Simulation summary

Task: estimate the PET-OMat-S (machine-learned potential) result for IrNi2GeSi2 (No. 6) (remark: without LO-TO splitting).
Answer: maximum zone-center phonon frequency (no LO-TO splitting) 390 cm-1

Q: What does PET-MAD-S 1.6 (machine-learned potential) give for BaZn2 (Imma) (-1% biaxial strain in the (001) plane)?
A: The atomic volume is 27.6 A^3/atom.

Task: estimate the DFT (LDA) result for Cr3Si-type V3Ge (-3% biaxial strain in the (001) plane).
Answer: near-Fermi-level density of states (DOS, window half-width ≈ 0.2 eV) 1.053 states/eV per atom, strain energy per atom 16.12 meV per atom and mean in-plane normal stress in the tension-positive convention -9.713 GPa

Q: What does PBE+D3 give for β-Si3N4 (No. 176) (+0.8% biaxial strain in the (0001) plane)?
A: The atomic volume is 10.7 A^3/atom.
Experiment gives unstrained Si3N4 (P63/m) a volume of 10.39 Å³/atom (200 K, diffraction).

Task: estimate the DFT-PBEsol result for a sheet of SnSe2 (remark: without LO-TO splitting).
Answer: maximum zone-center phonon frequency (no LO-TO splitting) 263 cm-1

Q: What does DFT (LDA) give for HfMo2ReS8 (No. 156) (-1.5% uniaxial strain along [0001])?
A: The net magnetic moment μ is 0.00 μ_B/atom.

Q: What does PET-OMAD-S (machine-learned potential) give for HfMo3N4 (No. 164) (-4.5% biaxial strain in the (0001) plane)?
A: The atomic volume is 9.6 A^3/atom.

Task: estimate the DFT-PBEsol result for In6Sb5N (No. 157) (-2.4% biaxial strain in the (0001) plane).
Answer: atomic volume 29.3 A^3/atom